First-principles data

compound & symmetry & case & experiment & functional & remark & result \\
\hline
Ca3Ir2Ge4 & C2/m & Fe substituting for Ir, 1 in 8 & - & HSE06 & doubtful & net spin moment of the cell 2.381 μB; largest spin moment on one atom 2.664 μB \\
AgCu$_2$Ni$_3$Sn$_2$ & Pm & - & - & WC & - & density of states within about 0.4 eV of the Fermi level 0.529 states/eV per atom \\
Al$_2$GaN$_4$Y & Pm & Pb-on-Ga substitution, 1 in 4 & - & DD-PBE0 & - & theoretical widest gap near the Fermi level 1.072 eV; theoretical gap between filled and empty levels 1.055 eV; net spin moment of the cell 1 μB; largest spin moment on one atom 0.208 μB \\
Bi$_2$Ge$_2$STe$_4$ & R3m & neutral vacant Ge site (next to 3 Te), 36-atom cell & - & r2SCAN+rVV10 & - & mean outward shift of the defect site's first shell of neighbours 0.039 Å; largest shift of a host atom 0.529 Å \\
Ir$_4$Rh (10$\bar{1}$1) surface & R$\bar{3}$m & 9.3 Å film & - & vdW-DF-C09 & doubtful: it includes the strain energy of another functional's geometry & surface energy 3.85 J/m2 \\
orthorhombic MgN$_2$Si & Pna2$_1$ & As-on-Si substitution, 1 in 8 & - & r2SCAN+rVV10 & - & net spin moment of the cell 1 μB; largest spin moment on one atom 0.287 μB \\
Mg$_2$Pt$_3$Ta (1 0 1) surface & P4/mmm & 11.1 Å film & - & r2SCAN & - & surface energy 1.90 J/m2 \\
In$_2$MoO$_8$Sn & Cmmm & neutral Sn-on-In antisite defect, 24-atom cell & - & PBEsol & doubtful & net spin moment of the cell 0.398 μB; largest spin moment on one atom 0.378 μB \\
AgAlCu$_2$ (1 1 0) surface & P4mm & 4.3 Å film & - & r2SCAN & - & density of states within about 0.2 eV of the Fermi level 0.521 states/eV per atom \\
Ge$_2$NbSi$_4$W$_2$ & Fmm2 & - & - & r2SCAN & - & volume 14.3 Å³/atom \\
MoSe$_6$V$_2$ & C2/m & - & - & PET-OMAD-S (machine-learned potential) & doubtful: it includes the strain energy of another functional's geometry & formation energy -0.69 eV/atom \\
In4N3P & Pm & As substituting for N (site 2 of 3), 1 in 12 & - & LDA & doubtful: it includes the strain energy of another functional's geometry & substitution energy 1.04 eV \\
Ta2WMo6 & C2/m & - & - & EAM (force field) & - & volume 16.1 Å³/atom \\
CuOY$_3$ (1 0 0) surface & Cmcm & 5.3 Å film & - & HSE06 & - & density of states within about 0.4 eV of the Fermi level 0.722 states/eV per atom \\
Ti4AgZn & - & (110) film, about 8 Å thick, with Au for the outermost Ag & - & PBEsol & doubtful: the cells may be in different spin or electronic states, so their differences needn't come from the stated change & work function 4.05 eV \\
Tl2O2ClBr & Pmm2 & sheet, 3 layers & - & rVV10 & doubtful & ionization potential 7.67 eV \\
Al$_2$MoTa$_2$W$_3$ & Pm & - & - & PET-OMAD-S (machine-learned potential) & - & volume 15.7 Å³/atom \\
Al$_4$Ir$_2$NiRu & P4mm & neutral Ru-on-Ir antisite defect (14-fold site), 32-atom cell, from the pure elements & - & r2SCAN & - & formation energy 0.20 eV \\
orthorhombic B$_2$Ru (1 1 0) surface & - & 4.9 Å film & - & PBEsol & - & work function 5.36 eV \\
Al$_3$GaN$_4$ & Cc & neutral Ga-on-Al antisite defect (site 3 of 3), 32-atom cell, from the pure elements & - & PBEsol & - & formation energy 1.75 eV \\
hexagonal BN & - & 2D slab, 3 layers & - & HSE06 & - & ionization potential 6.59 eV \\
Fe$_3$Ge$_2$NiZr$_3$ & P31m & - & - & HSE06 & - & density of states within about 0.4 eV of the Fermi level 0.405 states/eV per atom; spin polarisation near the Fermi level -11.37 %; largest spin moment on one atom 3.148 μB \\
C$_3$Hf$_2$Nb$_2$ (0 0 1) surface & C2/m & 5.3 Å film & - & r2SCAN & - & density of states within about 0.2 eV of the Fermi level 0.634 states/eV per atom \\
IrRu$_5$Ti$_6$ (0 0 1) surface & Immm & 6.5 Å film & - & HSE06 & - & work function 4.58 eV \\
TiTe2 & P63mc & sheet, 1 layer & TiTe2 (1T-CdI2 type, P-3m1): work function = 5.5 eV ((001) face, very-low-energy electron diffraction) & LDA & - & work function 5.15 eV \\
AlAu$_4$Y$_5$ & P4/mmm & - & - & PET-OMat-S (machine-learned potential) & - & shear modulus (Hill average) 27.40 GPa; Young's modulus (Hill average) 73.43 GPa; elastic constant C11 104.6 GPa; elastic constant C12 63.46 GPa; elastic constant C13 63.96 GPa; elastic constant C33 96.39 GPa \\
c-In$_2$O$_3$ & - & Ca-on-In substitution (site 1 of 2), 1 in 16 & - & r2SCAN+D3(BJ) & - & substitution energy -0.61 eV \\
AgAu$_2$Zn (1 1 0) surface & P4/mmm & 4.2 Å film & - & HSE06 & doubtful: it includes the strain energy of another functional's geometry & surface energy 0.83 J/m2 \\
Ti2Co7 & Fmmm & - & - & PBEsol & - & volume 11.4 Å³/atom \\
Mo$_5$W$_3$ & Pmm2 & Cr-on-Mo substitution (site 4 of 5), 5% Cr & - & HSE06 & - & density of states within about 0.4 eV of the Fermi level 0.397 states/eV per atom \\
AlAs$_7$Ga$_6$ & R3 & neutral vacant Ga site (site 1 of 2), 42-atom cell & - & r2SCAN & - & mean outward shift of the defect site's first shell of neighbours -0.217 Å; largest shift of a host atom 0.223 Å \\
OPrSbZn & P4/nmm & - & - & BLYP+U & - & largest spin moment on one atom 1.912 μB \\